{"compound": "ZrCuGe", "space_group": "P4/nmm", "method": "DFT-r2SCAN", "volume [Å³ per atom]": 16.3}
{"compound": "Zn2PbAs3", "space_group": "Cm, no. 8", "method": "MACE-MPA-0 (machine-learned potential)", "volume [Å³ per atom]": 25.7}
{"compound": "VRuCo2", "space_group": "P4/mmm", "method": "DFT-PBEsol", "lowest optical phonon at the zone centre (negative if imaginary) [cm⁻¹]": 175.5}
{"compound": "CoAg3Au3In5", "space_group": "P3m1", "method": "N12", "volume [Å³ per atom]": 21.3}
{"compound": "Mg4IrPtIn2", "space_group": "P-6m2, no. 187", "method": "DFT (LDA)", "calculated band gap [eV]": 0.00}
{"compound": "NaCrSe2", "space_group": "P-3m1, no. 164", "method": "DFT-PBEsol", "volume [Å³ per atom]": 20.3, "measured": "NaCrSe2 (R-3m): volume = 20.50 Å³/atom (300 K, diffraction)"}
{"compound": "MoMn3Te4", "space_group": "P-43m, no. 215", "method": "DFT-r2SCAN", "remark": "doubtful", "energy of formation [eV per atom]": -0.35}
{"compound": "Nb5Ir", "space_group": "Cmmm", "system": "at 4 GPa", "method": "DFT (LDA)", "density of states within about 0.2 eV of the Fermi level [states/eV per atom]": 0.595}
{"compound": "Ba2UCrO6", "space_group": "Fm-3m", "method": "PBEsol+SOC", "net moment [μB per atom]": 0.38}
{"compound": "RbCeTe2", "space_group": "R-3m", "method": "DFT-PBEsol", "lattice constant a [Å]": 4.601, "lattice constant c [Å]": 25.17, "density [g/cm³]": 5.192, "mean distance to the nearest neighbour [Å]": 3.283, "measured": "a = 4.652, c = 25.336 Å (diffraction)"}
{"compound": "Ba2Hg2AsSbF2", "space_group": "P4mm, no. 99", "method": "DFT-PBEsol", "remark": "doubtful: the k-mesh, or the interpolation on it, may be too coarse", "lowest optical phonon at the zone centre (negative if imaginary) [cm⁻¹]": 30.53}
{"compound": "Ge2SiN4", "space_group": "I-42d, no. 122", "system": "+1% [001] uniaxial strain", "method": "DFT-HSE06", "lattice constant a [Å]": 6.684, "lattice constant c [Å]": 6.657, "density [g/cm³]": 5.123, "mean distance to the nearest neighbour [Å]": 1.769, "shortest distance from Ge to its first shell of neighbours [Å]": 1.842, "longest distance from Ge to its first shell of neighbours [Å]": 1.844}